{"formula": "VGe₃", "sg": "Pm3̄n", "xc": "r²SCAN+rVV10", "volume [Å³/atom]": 16.3}
{"formula": "ordered Sn₀.₂₅Ge₀.₁₂₅Si₀.₆₂₅", "sg": "Cm", "xc": "PW91", "volume [Å³/atom]": 24.3}
{"formula": "Al4P3Sb", "sg": "Amm2", "xc": "DFT-PBE", "volume [Å³/atom]": 23.0}
{"formula": "hafnium tetrachloride (HfCl₄)", "sg": "P2/c", "xc": "PET-MAD-S 1.6+D3(BJ) (machine-learned potential)", "volume [Å³/atom]": 27.2, "measured": "volume = 27.35 Å³/atom (diffraction)"}